cubic strontium titanium oxide was studied in DFT-PBEsol, where its electron effective mass equals 0.54 m_0. Experimentally, it has an electron mass of 1.8 mₑ (roughly, a density-of-states mass, at light doping, below 9 K, from the electronic specific heat, on Nb-doped single crystals).
Cu2InGaO4 [P-6m2] (superlattice with 2/2 periodicity) was studied in RPBE+D3, where its electron effective mass equals 0.46 m_0.
Sc2InN3 [P3m1] was studied in DFT-PBE, where its electron effective mass equals 0.27 m_0.
2H-tungsten(IV) selenide [P6_3/mmc] was studied in DFT (r2SCAN), where its electron effective mass equals 0.45 m_0.
Within DFT-PBE, Sc2GaAlO6 [R3] is found to have an electron effective mass of 0.61 m_0.
Within optB88-vdW, WSeS [P-3m1] (2 + 2 superlattice) is found to have an electron effective mass of 0.58 m_0.
Within DFT (LDA), Cd2Pb2SSeTe2 [Pm] (superlattice with 1/1 periodicity) (remark: doubtful: the gap is so narrow that the bands may be inverted) is found to have an electron effective mass of 0.21 m_0.
Within DFT-PBEsol, HfZrSiGeO8 [P2] (superlattice with 2/2 periodicity) (remark: doubtful) is found to have an electron effective mass of 2.05 m_0.